First-principles data

formula & space group & functional & result & experimental value \\
\hline
AlGa3C2O2 & Fmm2 & HSE06 hybrid DFT & theoretical density 5.101 g cm⁻³; mean nearest-neighbor separation 1.918 Å; a-axis length 6.648 Å; cell parameter along the b axis 6.664 Å; cell parameter along the c axis 8.586 Å; average distance from Al to its 4 nearest neighbors 1.916 Å & - \\
TiCdAg2Se2Te2 & Fmm2, orthorhombic & r2SCAN meta-GGA & theoretical density 5.572 g cm⁻³; mean nearest-neighbor separation 2.560 Å; a-axis length 8.624 Å; cell parameter along the b axis 8.852 Å; cell parameter along the c axis 12.32 Å; ⟨d⟩ from the Ti site to its 4 NNs 2.518 Å & - \\
palladium(II) selenate & C2/c, monoclinic & DFT (PBEsol) & theoretical density 4.357 g cm⁻³; mean nearest-neighbor separation 1.733 Å; a-axis length 7.771 Å; cell parameter along the b axis 6.445 Å; cell parameter along the c axis 7.684 Å; ∠(a, c) of the conventional cell 98.88 degrees & a = 8.171, b = 5.286, c = 8.115 Å (single crystal, single-crystal X-ray diffraction, on the paper's own axes) \\
TlEr2La & P4/mmm, tetragonal & DFT (PBEsol) & theoretical density 9.298 g cm⁻³; mean nearest-neighbor separation 3.338 Å; a-axis length 3.618 Å; cell parameter along the c axis 9.248 Å; ⟨d⟩ from the Tl site to its 12 NNs 3.369 Å & - \\
AuLaBa2 & P4/mmm, tetragonal & r2SCAN meta-GGA & theoretical density 6.199 g cm⁻³; mean nearest-neighbor separation 3.539 Å; a-axis length 3.954 Å; cell parameter along the c axis 10.46 Å; ⟨d⟩ from the La site to its 12 NNs 4.198 Å & - \\
AuCuLaMg & R3m, rhombohedral & r2SCAN meta-GGA & theoretical density 7.885 g cm⁻³; mean nearest-neighbor separation 2.795 Å; a-axis length 4.637 Å; cell parameter along the c axis 14.38 Å; ⟨d⟩ from the Cu site to its 10 NNs 2.969 Å & - \\
C3Ge3Si2 & Pmm2, orthorhombic & r2SCAN meta-GGA & theoretical density 4.448 g cm⁻³; mean nearest-neighbor separation 1.991 Å; a-axis length 2.851 Å; cell parameter along the b axis 3.084 Å; cell parameter along the c axis 13.17 Å; ⟨d⟩ from the C site to its 4 NNs 1.821 Å & - \\
Ag3Pd & I4/mmm, tetragonal & r2SCAN meta-GGA & theoretical density 10.76 g cm⁻³; mean nearest-neighbor separation 2.853 Å; a-axis length 4.079 Å; cell parameter along the c axis 7.980 Å; ⟨d⟩ from the Ag site to its 12 NNs 2.863 Å & - \\
GaAgHf & Amm2, orthorhombic & r2SCAN meta-GGA & theoretical density 11.06 g cm⁻³; mean nearest-neighbor separation 2.723 Å; a-axis length 3.087 Å; cell parameter along the b axis 4.474 Å; cell parameter along the c axis 7.742 Å; ⟨d⟩ from the Hf site to its 14 NNs 3.019 Å & - \\
Zn2Al7 & P-31m & r2SCAN meta-GGA & theoretical density 3.755 g cm⁻³; mean nearest-neighbor separation 2.791 Å; a-axis length 4.895 Å; cell parameter along the c axis 6.811 Å; ⟨d⟩ from the Zn site to its 12 NNs 2.809 Å & - \\
AlGa3P3N & R3m, rhombohedral & r2SCAN meta-GGA & theoretical density 4.021 g cm⁻³; mean nearest-neighbor separation 2.199 Å; a-axis length 3.676 Å; cell parameter along the c axis 36.32 Å; ⟨d⟩ from the N site to its 4 NNs 2.123 Å & - \\
AlSI & C2/m, monoclinic & r2SCAN+D3(BJ) & theoretical density 3.443 g cm⁻³; mean nearest-neighbor separation 2.361 Å; a-axis length 14.44 Å; cell parameter along the b axis 3.810 Å; cell parameter along the c axis 6.903 Å; ∠(a, c) of the conventional cell 109.2 degrees & - \\
Pt2Ru & I4/mmm, tetragonal & r2SCAN meta-GGA & theoretical density 18.12 g cm⁻³; mean nearest-neighbor separation 2.671 Å; a-axis length 3.340 Å; cell parameter along the c axis 8.074 Å; ⟨d⟩ from the Pt site to its 14 NNs 2.893 Å & - \\
MgLuNi2P2 & P-3m1 & r2SCAN meta-GGA & theoretical density 6.879 g cm⁻³; mean nearest-neighbor separation 2.402 Å; a-axis length 3.790 Å; cell parameter along the c axis 7.348 Å; ⟨d⟩ from the Lu site to its 14 NNs 3.007 Å & - \\
YLa2F3Br6 & C2/m, monoclinic & r2SCAN+D3(BJ) & theoretical density 4.104 g cm⁻³; mean nearest-neighbor separation 2.545 Å; a-axis length 6.304 Å; cell parameter along the b axis 12.28 Å; cell parameter along the c axis 9.886 Å; ∠(a, c) of the conventional cell 107.2 degrees & - \\
SnZnPbTe3 & Imm2, orthorhombic & DFT (PBEsol) & theoretical density 7.395 g cm⁻³; mean nearest-neighbor separation 2.953 Å; a-axis length 4.286 Å; cell parameter along the b axis 6.241 Å; cell parameter along the c axis 13.00 Å; ⟨d⟩ from the Zn site to its 6 NNs 2.940 Å & - \\
MoZr2TiN4 & P3m1, trigonal & DFT (PBEsol) & theoretical density 7.276 g cm⁻³; mean nearest-neighbor separation 2.211 Å; a-axis length 2.993 Å; cell parameter along the c axis 11.24 Å; ⟨d⟩ from the Zr site to its 6 NNs 2.270 Å & - \\
Nb2HfN & P4/nmm, tetragonal & r2SCAN meta-GGA & theoretical density 10.41 g cm⁻³; mean nearest-neighbor separation 2.329 Å; a-axis length 3.276 Å; cell parameter along the c axis 11.24 Å; average distance from the Nb site to its first coordination shell 2.753 Å & - \\
PbMg2GeSb4 & I-4, tetragonal & r2SCAN meta-GGA & theoretical density 4.996 g cm⁻³; mean nearest-neighbor separation 2.730 Å; a-axis length 6.517 Å; cell parameter along the c axis 12.77 Å; ⟨d⟩ from the Sb site to its 4 NNs 2.806 Å & - \\
PbCaSeO6 & P312, trigonal & r2SCAN meta-GGA & theoretical density 5.905 g cm⁻³; mean nearest-neighbor separation 1.918 Å; a-axis length 5.261 Å; cell parameter along the c axis 4.953 Å; ⟨d⟩ from the Pb site to its 6 NNs 2.159 Å & - \\
Pd2HfSi & P63/mmc, hexagonal & r2SCAN meta-GGA & theoretical density 10.72 g cm⁻³; mean nearest-neighbor separation 2.597 Å; a-axis length 4.196 Å; cell parameter along the c axis 8.521 Å; ⟨d⟩ from the Si site to its 6 NNs 2.531 Å & - \\
KAs4O6Br & P6/mmm, hexagonal & r2SCAN meta-GGA & theoretical density 3.941 g cm⁻³; mean nearest-neighbor separation 2.065 Å; a-axis length 5.272 Å; cell parameter along the c axis 9.009 Å; ⟨d⟩ from the Br site to its 24 NNs 3.729 Å & a = 5.257, c = 8.955 Å (diffraction) \\
ZnPd5Ti & P4/mmm, tetragonal & r2SCAN meta-GGA & theoretical density 9.905 g cm⁻³; mean nearest-neighbor separation 2.586 Å; a-axis length 3.964 Å; cell parameter along the c axis 6.886 Å; ⟨d⟩ from the Ti site to its 12 NNs 2.750 Å & - \\
RbCsH4N2 & Pm, monoclinic & DFT (PBEsol) & theoretical density 3.241 g cm⁻³; mean nearest-neighbor separation 1.517 Å; a-axis length 4.960 Å; cell parameter along the b axis 4.053 Å; cell parameter along the c axis 6.488 Å; ∠(a, c) of the conventional cell 100.3 degrees & - \\